First-principles data

Sr<sub>4</sub>AcAsSe<sub>4</sub> (space group No. 139), neutral Va<sub>Se</sub>, Se-rich chemical potentials by r²SCAN+rVV10 → formation energy E<sub>f</sub> 5.0 eV
NaB<sub>3</sub>As (space group No. 164) by r²SCAN+rVV10 → ρ 3.13 g/cm^3, ΔE vs. competing phases 135 meV atom⁻¹, cohesive energy 4.78 eV atom⁻¹
In4ZrS8 (space group R3m) by r²SCAN+rVV10 → formation energy -1.0 eV atom⁻¹
NiB48As8 (space group Cm) by hybrid DFT (HSE06) → calculated band gap with SOC 2.13 eV
ScGa<sub>2</sub>Al (221) surface (space group No. 123) by DFT (r2SCAN) → surface energy 1.2 J/m²
half-Heusler LiCdP (space group No. 216) by r²SCAN+rVV10 → magnetic moment 0.0 μ_B/atom
Sc<sub>9</sub>Al (space group No. 38) by DFT (r2SCAN) (remark: the magnetic order is undecided) → magnetic moment 0.5 μ_B/atom
beta-VO(PO4) (space group Pnma) by DFT (r2SCAN) → bulk modulus B 51 GPa
ordered Hg<sub>0.5</sub>Cd<sub>0.5</sub>BeTe<sub>2</sub> (space group No. 82) by a fit to the RPA's screening (on r²SCAN's bands) → range-separation parameter μ 1.18 Å⁻¹
ordered TiSiSb<sub>0.5</sub>As<sub>0.5</sub> (space group No. 99) by DFT (r2SCAN) → volume 17 Å^3/atom
bismuth orthosilicate (space group No. 220) by r²SCAN+rVV10 → STH binding energy 0.27 eV, self-trapped hole level depth 0.87 eV
Ca<sub>8</sub>As<sub>2</sub>S<sub>5</sub> (10-1) surface (space group No. 14) by DFT (r2SCAN) → surface energy 0.5 J/m²
Sm<sub>2</sub>HfN<sub>3</sub> (space group No. 164) by DFT (r2SCAN) → formation energy -1.8 eV atom⁻¹
Sc<sub>2</sub>AsS (space group No. 194) by DFT (r2SCAN) → ρ 4.21 g/cm^3, ΔE vs. competing phases 35 meV atom⁻¹, cohesive energy 5.31 eV atom⁻¹, D(E<sub>F</sub>) 0.47 per eV per atom
KBeSb (space group No. 129) by r²SCAN+rVV10 → magnetic moment 0.0 μ_B/atom
yttrium hafnate (110) surface (space group No. 40), against: InP by DFT (r2SCAN) → ionisation energy I at the semilocal level 6.68 eV, EA (semi-local DFT) 2.17 eV
ErAl<sub>3</sub>Ge<sub>3</sub> (11-23) surface (space group No. 148) by DFT (r2SCAN) → WF 3.9 eV
CsNaO (space group No. 166) by r²SCAN+rVV10 → layer exfoliation energy 13.0 meV Å⁻²
MnSiO3 (space group C2/c) by r²SCAN+U → volume 12 Å^3/atom; vs experiment: MnSiO3 (P-1): volume = 11.60 Å³/atom (diffraction)
CsScAl<sub>4</sub>CTe<sub>2</sub>Se<sub>4</sub> (space group No. 119) by DFT (r2SCAN) → formation energy -1.0 eV atom⁻¹
TlGaTe2 (space group I4/mcm), (110) surface by r²SCAN+rVV10 (remark: may be polar) → surface energy 0.6 J/m²
KNi<sub>9</sub>Ge<sub>4</sub> (101) surface (space group No. 140) by RPBE → RPBE ΔE<sub>ads</sub>(*H) -0.55 eV
Sm3Pd3Ga8 (space group Immm), (123) surface by DFT (r2SCAN) → energy of hydrogen adsorption with the regularized-restored SCAN (r²SCAN) functional -0.51 eV
Sc<sub>6</sub>Hg<sub>2</sub>B<sub>10</sub>Bi (space group No. 156) by DFT-PBEsol → magnetic moment 0.0 μ_B/atom
La<sub>10</sub>Os<sub>7</sub>Ir<sub>3</sub>Si<sub>10</sub> (space group No. 4) by DFT (r2SCAN) → ρ 9.16 g/cm^3, ΔE vs. competing phases 77 meV atom⁻¹, cohesive energy 6.22 eV atom⁻¹, D(E<sub>F</sub>) 0.57 per eV per atom
KNbTe<sub>2</sub> (space group No. 11) by r²SCAN+rVV10 → ρ 5.73 g/cm^3, ΔE vs. competing phases 51 meV atom⁻¹, cohesive energy 3.95 eV atom⁻¹, D(E<sub>F</sub>) 0.29 per eV per atom
Zn2InAl3Se8 (space group C2) by r²SCAN+rVV10 → formation energy -0.9 eV atom⁻¹
rhombohedral C2 Na1 O6 Sc1 (space group R3̄) by DFT (r2SCAN) → formation energy -2.2 eV atom⁻¹
perovskite GdTiO<sub>3</sub> by DFT (r2SCAN) → magnetic moment 1.2 μ_B/atom; vs experiment: saturation moment per atom = 1.2 μB (single crystal, magnetometry)
NaScZr2N4 (space group R-3m), neutral N vacancy, N-rich by DFT (r2SCAN) → formation energy E<sub>f</sub> 3.7 eV
Ho5Th3Os2Al2 (space group F-43m) by DFT (r2SCAN) → formation energy -0.3 eV atom⁻¹
TiTa<sub>3</sub>Hg (space group No. 129) by DFT (r2SCAN) → calculated bandgap 0.0 eV